First-principles data

HSE06@PBE gives LiInSe2 (space group Pna21) a calculated lowest direct band-gap energy E_dir of 2.510 eV. In experiments on it, the band gap is 2.85 eV. LAK predicts that the (010) face of demicheleite-(I) (bismuth sulfoiodide) (6.2 Å film) has a calculated lowest direct band-gap energy E_dir of 1.829 eV. As measured, bulk BiSI (Pnma) has a smallest direct gap of 1.63 eV (room-temperature photoluminescence peak). HSE06@PBE gives a Zn₃Mg₄O₇(100) slab (space group C2/m) (9.5 Å film) a calculated lowest direct band-gap energy E_dir of 4.181 eV. HSE06 hybrid DFT predicts that an In₃PAsSb(100) slab (space group Imm2) (4.4 Å film) has a calculated lowest direct band-gap energy E_dir of 1.713 eV.